Computed values

compound, symmetry, case, theory, result, measured
GeSiO4, #65, under biaxial strain of +1% in the (001) plane, PET-OMat-S (machine-learned potential), lowest optical phonon frequency at Γ (imaginary shown as negative) 157.7 cm^-1, -
AuAlAsI, #160, -, SevenNet-0 (machine-learned potential), lowest optical phonon frequency at Γ (imaginary shown as negative) -27.87 cm^-1, -
CaTiO3 (calcium titanate), #221, fixed SrTiO3 cell, MACE-MPA-0 (machine-learned potential), lowest optical phonon frequency at Γ (imaginary shown as negative) -163.4 cm^-1, -
inverse Heusler Ti2CoSi, -, -, PET-OMat-S (machine-learned potential), lowest optical phonon frequency at Γ (imaginary shown as negative) 186.8 cm^-1, -
L12 PdNi3, -, -, GGA-PBE, lowest optical phonon frequency at Γ (imaginary shown as negative) 159.4 cm^-1, -
In2AlAsSb2, #156, "(0001)-plane biaxial strain: +3%, cell clamped out of plane", GGA-PBEsol, lowest optical phonon frequency at Γ (imaginary shown as negative) 37.61 cm^-1, -
NbSe2 (niobium diselenide), -, "2D form, in-plane εxx = εyy = -2.4%", r2SCAN meta-GGA, lowest optical phonon frequency at Γ (imaginary shown as negative) 133.8 cm^-1, -
YSc4GaN6, #8, -, PET-OMat-S (machine-learned potential), lowest optical phonon frequency at Γ (imaginary shown as negative) -103.6 cm^-1, -
MgHgO2, #31, -, SevenNet-0 (machine-learned potential), lowest optical phonon frequency at Γ (imaginary shown as negative) 17.22 cm^-1, -
TiPtSi, #62, under biaxial strain of -1.5% in the (001) plane, GGA-PBEsol, lowest optical phonon frequency at Γ (imaginary shown as negative) 83.53 cm^-1, -
Mg2ZnO3, P-3m1, -1% uniaxial strain along [0001], GGA-PBEsol, lowest optical phonon frequency at Γ (imaginary shown as negative) 145.6 cm^-1, -
As2Te3 (arsenic telluride), #12, -, PET-MAD-S 1.6+D3(BJ) (machine-learned potential), lowest optical phonon frequency at Γ (imaginary shown as negative) 35.65 cm^-1, -
rock-salt lithium iodide, -, under biaxial strain of -3% in the (001) plane, GGA-PBEsol, lowest optical phonon frequency at Γ (imaginary shown as negative) 108.3 cm^-1; mean clamped-ion dielectric constant 4.472; long-wavelength index of refraction (isotropic average) 2.115; birefringence (ne − no) 0.009, "unstrained LiI (Fm-3m): electronic permittivity 3.8, refractive index 1.955 (at 589.3 nm)"
BeCl2 (beryllium chloride), #225, -, PBE+D3(BJ), lowest optical phonon frequency at Γ (imaginary shown as negative) -301.2 cm^-1; mean clamped-ion dielectric constant 4.546, -
In4P2AsSb, #115, at 4 GPa, MACE-MPA-0 (machine-learned potential), lowest optical phonon frequency at Γ (imaginary shown as negative) 42.02 cm^-1, -
K4PbP2, R-3m, -, SevenNet-l3i5 (machine-learned potential), lowest optical phonon frequency at Γ (imaginary shown as negative) -55.57 cm^-1, -